{"compound": "ordered Fe2As0.5P0.5", "space_group": "P4mm", "system": "under biaxial strain of +1.2% in the (001) plane", "method": "DFT-PBEsol", "density of states within about 0.4 eV of the Fermi level [states/eV per atom]": 0.998, "largest spin moment on one atom [μB]": 2.032, "mean in-plane stress, positive in tension [GPa]": 3.055}
{"compound": "WNb", "space_group": "R-3m", "method": "MS2", "calculated band gap [eV]": 0.00}
{"compound": "NbScSr4O8", "space_group": "C2/m", "system": "+1% uniaxial deformation along [010], cell otherwise fixed", "method": "DFT-PBE", "mean distance to the nearest neighbour [Å]": 2.152, "shortest distance from Sr to its first shell of neighbours [Å]": 2.403, "longest distance from Sr to its first shell of neighbours [Å]": 3.022}
{"compound": "Ti2ZrBa3O9", "space_group": "P4/mmm", "system": "sheared by +4.5% between the [110] and [001] axes", "method": "DFT-r2SCAN", "electron effective mass [m_e]": 0.71}
{"compound": "SnPb2SSe2", "space_group": "Immm", "system": "-0.75% uniaxial strain parallel to [100]", "method": "DFT-PBEsol", "volume [Å³/atom]": 26.8}
{"compound": "alpha-AlLi3H6", "method": "PET-OMAD-S (machine-learned potential)", "volume [Å³/atom]": 8.5, "observed": "volume 8.94 Å³/atom (diffraction)"}
{"compound": "Sn2NaAs2", "space_group": "R-3m", "system": "-1.2% uniaxial strain parallel to [1-100]", "method": "PET-OMAD-S (machine-learned potential)", "volume [Å³/atom]": 25.4, "observed": "unstrained Sn2NaAs2 (R-3m): volume 25.55 Å³/atom (diffraction)"}
{"compound": "GeZnO2", "space_group": "P4/nmm", "system": "on the lattice of SnZnO2", "method": "rev-vdW-DF2", "density of states within about 0.2 eV of the Fermi level [states/eV per atom]": 0.117}
{"compound": "WAsBr", "system": "ultrathin sheet, biaxially strained in plane by +1%", "method": "DFT-r2SCAN", "work function [eV]": 4.47}
{"compound": "GaAlAs2", "space_group": "Cm", "system": "+1.6% biaxial strain in the (100) plane, other dimensions held", "method": "GFN1-xTB (tight binding)", "energy relative to the unstrained cell [meV/atom]": 5.183, "mean in-plane stress, positive in tension [GPa]": 2.179}
{"compound": "PbGeI6", "space_group": "P312", "method": "PBE+D3(BJ)", "density of states within about 0.2 eV of the Fermi level [states/eV per atom]": 0.780}
{"compound": "rock-salt GeSe", "space_group": "Fm-3m", "method": "rVV10", "volume [Å³/atom]": 23.6, "observed": "GeSe (Pnma): volume 22.91 Å³/atom (diffraction)"}
{"compound": "ordered Sn0.25Si0.75O2", "space_group": "Fmm2", "method": "SevenNet-l3i5 (machine-learned potential)", "volume [Å³/atom]": 20.3}
{"compound": "MgLi", "space_group": "P-6m2", "system": "under biaxial strain of +1.5% in the (10-10) plane", "method": "DFT-PBE", "volume [Å³/atom]": 21.5}
{"compound": "Co2PtZrSi4", "space_group": "Pm", "system": "at 8 gigapascals", "method": "DFT-r2SCAN", "density of states within about 0.2 eV of the Fermi level [states/eV per atom]": 0.387}
{"compound": "Bi2S3", "system": "sheet", "method": "PBE+D3+SOC", "remark": "doubtful: it includes the strain energy of another functional's geometry", "formation energy [eV/atom]": -0.29}
{"compound": "Ta3VN4O4", "space_group": "Cm", "method": "DFT-PBEsol", "volume [Å³/atom]": 12.9}
{"compound": "Co2Mn3O5", "space_group": "R-3m", "method": "DFT-PBE", "density of states within about 0.2 eV of the Fermi level [states/eV per atom]": 0.969, "spin polarisation near the Fermi level [%]": -26.58, "largest spin moment on one atom [μB]": 3.885}
{"compound": "SnO", "space_group": "Cmc21", "system": "at 1 GPa", "method": "DFT (LDA)", "hole mass (harmonic mean over directions) [m_e]": 0.908}
{"compound": "GaAlN2", "space_group": "P3m1", "system": "-0.75% uniaxial strain along [11-20]", "method": "DFT (LDA)", "energy relative to the unstrained cell [meV/atom]": 0.627, "uniaxial stress, positive in tension [GPa]": -2.411}
{"compound": "VNbSe4", "space_group": "Pmma", "method": "DFT-PBE", "density of states within about 0.4 eV of the Fermi level [states/eV per atom]": 0.522, "spin polarisation near the Fermi level [%]": 60.52, "shear modulus (Hill average) [GPa]": 8.51, "Young's modulus (Hill average) [GPa]": 23.61, "largest spin moment on one atom [μB]": 1.317}
{"compound": "Ga5P2As2Sb", "space_group": "Cm", "system": "under biaxial strain of -1% in the (001) plane", "method": "DFT-PBEsol", "energy relative to the unstrained cell [meV/atom]": 2.090, "mean in-plane stress, positive in tension [GPa]": -1.381}
{"compound": "VHfO4", "space_group": "Cmmm", "system": "+1.6% uniaxial deformation along [100], cell otherwise fixed", "method": "DFT-PBEsol", "magnetic moment [μB/atom]": 0.17}
{"compound": "In5YN6", "space_group": "P2/m", "method": "MS2", "remark": "doubtful: the gap is so narrow that the bands may be crossed or inverted", "calculated smallest direct gap [eV]": 0.107}